Simulation summary

CaCu2TeBr2 (P21/c); HSEsol; calculated minimum direct band gap: 1.21 eV; calculated band gap with SOC: 0.41 eV; calculated density: 4.68 g/cc; signed distance to the hull of all other phases (positive above): 2 meV atom⁻¹
orthorhombic K2PdSb2 (Cmcm); r2SCAN meta-GGA; calculated density: 4.53 g/cc; signed distance to the hull of all other phases (positive above): 133 meV atom⁻¹; E_coh: 2.64 eV per atom; N(E_F): 0.43 per eV per atom
monoclinic Li3ScO2(N3)2 (C2/m); HSE06 hybrid DFT; calculated minimum direct band gap: 5.11 eV
rhombohedral Zr2CCl2 (R-3m); r²SCAN+rVV10; magnetic moment per atom: 0.0 μB per atom
triclinic lithium thiogermanate (P-1); r2SCAN meta-GGA; formation energy per atom: -1.2 eV per atom
hexagonal Cs2LiInF6 (P63mc); HSE06 hybrid DFT; calculated minimum direct band gap: 7.68 eV
monoclinic selenium oxybromide (P21); HSE06 hybrid DFT; calculated VBM–CBM gap: 2.9 eV
orthorhombic Ni5Al3 (Cmmm); DFT (PBE); V/N: 12 A^3/atom
tetragonal Mn2RhIr (P4/mmm); DFT (PBE); calculated VBM–CBM gap: 0.0 eV
rhombohedral BeWN2 (R3m); DFT (PBE); calculated VBM–CBM gap: 1.2 eV
monoclinic LaTiTaO6 (C2); r²SCAN with spin-orbit coupling; r2SCAN VBM valley splitting: 19 meV
Pb2VO2F5 (P-1); r2SCAN meta-GGA; calculated density: 6.81 g/cc; E_coh: 4.66 eV per atom
SiH2Br2 (Aea2); r²SCAN+D4; formation energy per atom: -0.5 eV per atom
tetragonal antimony telluride (I4/m); r²SCAN+D4; V/N: 31 A^3/atom [measured: Sb2Te3 (R-3m): volume 31.24 Å³/atom (diffraction)]
orthorhombic BeSb2 (C2221); r2SCAN meta-GGA; calculated density: 4.93 g/cc; signed distance to the hull of all other phases (positive above): 51 meV atom⁻¹
orthorhombic Mn2CoH7 (Imm2); r2SCAN meta-GGA; formation energy per atom: 0.0 eV per atom
cubic perovskite SrNbO3 (Pm-3m); HSE06 hybrid DFT; calculated VBM–CBM gap: 0.0 eV
trigonal CdThBr6 (P-31c); r2SCAN meta-GGA; V/N: 37 A^3/atom
Na2Co3I8 (R-3m); r²SCAN+U; formation energy per atom: -0.6 eV per atom
chalcopyrite zinc silicon arsenide (I-42d); HSE06 hybrid DFT; calculated VBM–CBM gap: 1.8 eV [measured: band gap 1.7 eV (chalcopyrite, 300 K, direct)]
Zr5RhSb3 (P63/mcm); r2SCAN meta-GGA; formation energy per atom: -0.8 eV per atom
Mg2Sc3SbO9 (P3c1); r2SCAN meta-GGA; magnetic moment per atom: 0.0 μB per atom
cubic thallium hexafluorophosphate (Fm-3m); r2SCAN meta-GGA; magnetic moment per atom: 0.0 μB per atom
AgBiSCl2 (Cmcm); vdW-DF3-opt2; magnetic moment per atom: 0.0 μB per atom
Ir2SbS3 (P21); r²SCAN+rVV10; V/N: 17 A^3/atom
orthorhombic PbBeO2 (Pca21); r²SCAN+rVV10; calculated density: 6.96 g/cc; E_coh: 5.21 eV per atom
tetragonal Cs2AlBr5 (I4/mcm); r²SCAN+rVV10; calculated density: 3.30 g/cc; signed distance to the hull of all other phases (positive above): 95 meV atom⁻¹; E_coh: 3.23 eV per atom
rhombohedral Sr2Mg2ON2 (R-3m); HSE06 hybrid DFT; calculated minimum direct band gap: 3.31 eV
V6IrPt (Pm-3); r2SCAN meta-GGA; calculated density: 10.61 g/cc; signed distance to the hull of all other phases (positive above): 4 meV atom⁻¹; E_coh: 5.63 eV per atom; N(E_F): 0.99 per eV per atom
LaTiNbO6 (C2); DFT (PBE); calculated density: 5.16 g/cc; signed distance to the hull of all other phases (positive above): 16 meV atom⁻¹; E_coh: 7.02 eV per atom
tetragonal K2PbMnSe4 (I-42m); r2SCAN meta-GGA; V/N: 29 A^3/atom
NbB3 (C2/m); the RPA on formation and cohesion (on PBEsol's orbitals); formation energy from exact exchange plus RPA correlation (EXX+RPA): -0.50 eV per atom